crystal; symmetry; case; theory; remark; result; lab value
HfZr2N3; P2/m, no. 10; -; PBEsol; -; computed band gap 0.00 eV; -
Heusler MnPd2Sb; -; -; r2SCAN; -; volume 16.8 A^3/atom; volume = 16.48 Å³/atom (diffraction)
Zr2MoN3; P-3m1, no. 164; -; PET-MAD-S 1.6 (machine-learned potential); -; heat of formation -1.39 eV/atom; -
aluminate sodalite Ca4Al6O12S; -; -; r2SCAN; doubtful: it includes the strain energy of another functional's geometry; heat of formation -3.28 eV/atom; -
B5P3As2; R3m; -; PBEsol; -; "elastic modulus C13 43.38 GPa; elastic modulus C33 386.1 GPa; elastic modulus C44 134.7 GPa; polycrystalline Poisson's ratio ν (Hill average) 0.144; Vickers hardness (empirical model) 22.19 GPa; longitudinal wave speed cL in a polycrystal 9.415 km s⁻¹"; -
K3Sb2Cl9; P321, no. 150; under biaxial strain of -1.5% in the (0001) plane; r2SCAN; -; strain perpendicular to the (0001) plane 1.064 %; -
defect chalcopyrite CdAl2S4; I-4, no. 82; -; PBEsol; -; effective mass of electrons 0.26 m₀; -
CuFeSe2; P-42m, no. 111; under biaxial strain of +1.5% in the (001) plane; PBEsol; -; "lattice parameter a 5.426 angstrom; unit-cell parameter c 5.259 angstrom; ρ_calc 5.948 g/cm3; ⟨dNN⟩ 2.374 angstrom; smallest first-neighbour distance of copper 2.409 angstrom; longest Cu bond length in the first coordination shell 2.713 angstrom"; unstrained CuFeSe2 (eskebornite, Pm-3m): density = 5.35 g/cm³ (directly measured)
YCo5; P6/mmm; +0.75% biaxial strain in the (0001) plane; PBEsol; -; strain perpendicular to the (0001) plane -0.585 %; -
Fe3CoPdNi7; Pmm2; -; PBEsol; -; "D(E) averaged from about 0.4 eV below to about 0.4 eV above EF 0.833 states/eV per atom; near-EF spin polarization -56.37 %; maximum site-projected spin moment 2.925 μ_B"; -
ScIn2AlO6; R3, no. 146; R3 ordering, 46% unlike pairs; PBEsol; -; volume 11.3 A^3/atom; -
AlB5P6; Cm, no. 8; under uniaxial strain of +1.6% in the [100] direction; HSE06@PBE; -; computed smallest direct gap 2.283 eV; -